Computed values

Task: estimate the DFT-PBE result for hcp Ir.
Answer: mean atomic volume 14 Å3/atom
As measured, Ir (Fm-3m) has a volume of 14.15 Å³/atom (diffraction).

Task: estimate the GFN1-xTB (tight binding) result for ordered InP0.8As0.2 (#82) (remark: without LO-TO splitting).
Answer: highest Γ-point phonon frequency 348 1/cm